formula & symmetry & system & theory & remark & result & experiment \\
\hline
beta-platinum dioxide & #58 & - & r2SCAN meta-GGA & - & calculated max. energy gap near E$_F$ 0.772 eV; calculated HOMO-LUMO energy gap ΔE$_{HL}$ 0.772 eV & PtO2 (P-3m1): band gap = 1.3 eV (film, optical) \\
Na2MnSiO4 & Pc & - & HSE06 hybrid DFT & - & calculated max. energy gap near E$_F$ 3.522 eV; calculated HOMO-LUMO energy gap ΔE$_{HL}$ 3.522 eV; highest spin moment of any atom 4.238 μ_B & - \\
Sr$_3$WO$_6$ (tristrontium tungstate) & #148 & tantalum substitutional on tungsten (Ta$_\text{W}$) (site 1 of 2), 1 in 4 & r2SCAN meta-GGA & - & calculated max. energy gap near E$_F$ 3.692 eV; calculated HOMO-LUMO energy gap ΔE$_{HL}$ 0.000 eV & - \\
MoSTe & #62 & - & HSE03 & - & calculated max. energy gap near E$_F$ 1.129 eV; calculated HOMO-LUMO energy gap ΔE$_{HL}$ 1.129 eV & - \\
NaSeAsS & Cc & neutral O interstitial, 32-atom cell & HSE06 hybrid DFT & - & calculated max. energy gap near E$_F$ 1.671 eV; calculated HOMO-LUMO energy gap ΔE$_{HL}$ 1.671 eV & - \\
Al$_7$P$_3$As$_4$ & #1 & - & DD-RSH-CAM & - & calculated max. energy gap near E$_F$ 2.176 eV; calculated HOMO-LUMO energy gap ΔE$_{HL}$ 2.176 eV & - \\
InGa$_5$P$_4$As$_2$ & #8 & - & GAM & - & calculated max. energy gap near E$_F$ 1.269 eV; calculated HOMO-LUMO energy gap ΔE$_{HL}$ 1.269 eV & - \\
Rb$_2$AsP$_2$ & #69 & neutral vacant phosphorus site (Va$_\text{P}$), 30-atom cell & DFT-LDA & doubtful & calculated max. energy gap near E$_F$ 0.370 eV & - \\
PbGe4O9 & C2 & neutral H interstitial, 28-atom cell & SCAN & - & calculated max. energy gap near E$_F$ 4.179 eV; calculated HOMO-LUMO energy gap ΔE$_{HL}$ 0.000 eV & - \\
Al2MnWO8 & Cmmm & neutral Al-on-W antisite, 48-atom cell & HSE12 & - & calculated max. energy gap near E$_F$ 0.765 eV; calculated HOMO-LUMO energy gap ΔE$_{HL}$ 0.384 eV; total spin moment per cell 9 μ_B; highest spin moment of any atom 3.002 μ_B & - \\
KCdCl$_3$ (potassium cadmium trichloride) & #74 & zinc substitutional on cadmium (Zn$_\text{Cd}$), 1 in 6 & HSE06 hybrid DFT & - & calculated max. energy gap near E$_F$ 4.083 eV; calculated HOMO-LUMO energy gap ΔE$_{HL}$ 4.083 eV & - \\
chalcopyrite AgAlSe2 & I-42d & In substituting for Al, 1 in 10 & HSE06 hybrid DFT & - & calculated max. energy gap near E$_F$ 2.136 eV; calculated HOMO-LUMO energy gap ΔE$_{HL}$ 2.136 eV & undoped AgAlSe2 (chalcopyrite, I-42d): band gap = 2.55 eV \\
NbCl$_2$BrI & #71 & - & evGW0@r2SCAN & - & calculated max. energy gap near E$_F$ 2.382 eV; calculated HOMO-LUMO energy gap ΔE$_{HL}$ 2.382 eV & - \\
Pb$_3$Zn$_2$S$_5$ & #12 & neutral antisite lead on the zinc sublattice (Pb$_\text{Zn}$), 30-atom cell & r2SCAN meta-GGA & - & calculated max. energy gap near E$_F$ 1.458 eV; calculated HOMO-LUMO energy gap ΔE$_{HL}$ 1.458 eV & - \\
GaAl$_5$As$_5$Sb & #156 & - & HSE06 hybrid DFT & - & calculated max. energy gap near E$_F$ 1.005 eV; calculated HOMO-LUMO energy gap ΔE$_{HL}$ 1.005 eV & - \\
ilmenite-type zinc metagermanate & - & - & HSE06 hybrid DFT & - & calculated max. energy gap near E$_F$ 4.447 eV; calculated HOMO-LUMO energy gap ΔE$_{HL}$ 4.447 eV & - \\